Calculated properties

According to r2SCAN meta-GGA, Ba4SbTe2I [F222] has an atomic volume of 44.5 Å³/atom.
According to HSE03, ScPt2Sn [Cmcm] (on the lattice of ScPt2Ge) has a N(E) within ~0.2 eV of EF of 0.198 states/eV per atom.
At the SevenNet-l3i5 (machine-learned potential) level, Ta5WRu6 [Immm] shows a min. optical phonon freq. at Γ (imag. as negative) of 31.88 cm-1.
At the DFT (PBEsol) level, Na2ScInCl6 [R3] (+2.25% uniaxial strain along [1-100]) (remark: doubtful) shows a directional harmonic mean hole mass ⟨1/mh*⟩⁻¹ of 8.088 m_e.
At the optB86b-vdW level, C8H6N2O2S4 [P-1] (at 1 GPa) shows a directional harmonic mean hole mass ⟨1/mh*⟩⁻¹ of 0.740 m_e.
According to r2SCAN meta-GGA, Co3N [P6322] (-1.6% biaxial strain in the (10-10) plane) (remark: doubtful) has an atomic volume of 9.4 Å³/atom.
At the TM level, alpha-TeO2 [P41212] (+2% uniaxial strain along [001]) shows an atomic volume of 14.5 Å³/atom. When unstrained TeO2 (P41212) is measured, the volume is 14.70 Å³/atom (diffraction).
At the PET-MAD-S 1.6 (machine-learned potential) level, In2Al2BP5 [Cm] shows a G_Hill of 47.44 GPa, a Young's modulus E in the Hill approximation of 119.7 GPa, a Poisson's ratio (Voigt–Reuss–Hill average) of 0.262, a Vickers hardness HV from an empirical formula of 7.164 GPa, a longitudinal sound speed in the polycrystalline material of 6.328 km s⁻¹ and a speed of sound (shear waves, polycrystal) of 3.594 km s⁻¹.
According to r2SCAN meta-GGA, FePd2Cu [I4/mmm] (spins parallel) has a maximum site-projected spin moment of 3.443 Bohr magnetons.
At the DFT (PBEsol) level, FePt2Zn [P4/mmm] (+2.4% biaxial strain in the (001) plane) (remark: doubtful) shows a magnetocrystalline anisotropy energy (positive for an easy axis) of -0.214 meV/atom and a magnetocrystalline anisotropy energy per unit volume (positive values favor an easy axis) of -2.453 MJ/m³.
According to r²SCAN+D3(BJ), C6H10N4O [P-1] (at 1 GPa) (remark: doubtful) has a directional harmonic mean hole mass ⟨1/mh*⟩⁻¹ of 4.273 m_e.
According to r2SCAN meta-GGA, CoPt2Pd5 [I4/mmm] (spins alternating (001) planes) has a magnetic moment of 0.00 Bohr magnetons per atom.
According to BLYP, Sr2Ti2Sb2OF2 [I4/mmm] (+2% biaxial strain in the (001) plane) has a N(E) within ~0.2 eV of EF of 0.453 states/eV per atom.
At the DFT (PBEsol) level, orthorhombic sodium fluoborate shows a min. optical phonon freq. at Γ (imag. as negative) of 42.18 cm-1, an average ε∞ of 1.785 and a directionally averaged long-wavelength refractive index of 1.336. In experiments on NaBF4 (Cmcm), the refractive index is 1.3068 (orthorhombic, at 589 nm, greatest principal value).
According to MACE-MPA-0 (machine-learned potential), Fe2PdMn6 [C2/m] (-0.8% biaxial strain in the (001) plane) (remark: not the ground state) has a strain energy of 1.064 meV/atom and an average in-plane stress (tensile positive) of -1.766 GPa.
According to r2SCAN meta-GGA, NdNi4Sn [Cmmm] (remark: doubtful: it includes the strain energy of another functional's geometry) has a formation energy from the elements of -0.33 eV/atom.
According to evGW0@r²SCAN, AgHS [Pmc21] has a calculated minimum direct band gap of 2.438 eV.
At the OFR2 level, Ba2CuBr6 [I4/mmm] shows an atomic volume of 28.5 Å³/atom.
At the HSE06 hybrid DFT level, RbCaSbCl6 [P312] shows an atomic volume of 34.7 Å³/atom.
At the PBEsol+D3(BJ) level, LaAu2Li2 [I4/mmm] (-1.6% biaxial strain in the (001) plane) shows an atomic volume of 19.1 Å³/atom.
At the DFT-LDA level, MnFe3C4 [Pmm2] (on the lattice of MnFe3B4) (remark: doubtful: a control may not isolate what it is meant to, or may not be quite as described) shows a magnetic moment of 0.24 Bohr magnetons per atom.
According to RPA@r²SCAN, Li3Mg [I4/mmm] has a formation energy from the elements of -0.03 eV/atom.
At the MACE-MPA-0 (machine-learned potential) level, Ba2TlNbO6 [R-3] shows an E − E(I4/m) of -0.17 meV/atom.
According to DFT (PBEsol), Ni2Al [I4/mmm] has an incompressibility of 189 GPa.
At the r²SCAN+D3(BJ) level, TiVHf2S8 [P-3m1] shows a maximum site-projected spin moment of 1.263 Bohr magnetons.
At the Stillinger-Weber (force field) level, CdHg4S2Se3 [Imm2] shows an incompressibility of 57 GPa.
At the PET-OMat-S (machine-learned potential) level, HgZn3Se4 [P-4m2] shows an elastic constant C44 of 32.41 GPa, a Poisson's ratio (Voigt–Reuss–Hill average) of 0.305, a longitudinal sound speed in the polycrystalline material of 3.766 km s⁻¹, a speed of sound (shear waves, polycrystal) of 1.994 km s⁻¹ and a Debye characteristic temperature from elastic data of 226.1 K.
At the GW (G₀W₀@r²SCAN) level, CaAl2As2 [P63/mmc] (on the lattice of CaTl2As2) shows a calculated minimum direct band gap of 0.531 eV.
According to HSE06 hybrid DFT, ordered In0.5Al0.5S [Ima2] (remark: doubtful: it includes the strain energy of another functional's geometry) has an E − E(I4/mcm) of 65.78 meV/atom.
According to HSE03, HfVNi4Si4 [Cmmm] has a calculated band-gap energy of 0.00 eV.
At the SevenNet-0 (machine-learned potential) level, orthorhombic palladium monogermanide (-2.4% biaxial strain in the (001) plane) shows a strain energy of 4.569 meV/atom and an average in-plane stress (tensile positive) of -1.845 GPa.
According to SevenNet-l3i5 (machine-learned potential), WTi3S4Se4 [R3m] has an incompressibility of 40 GPa.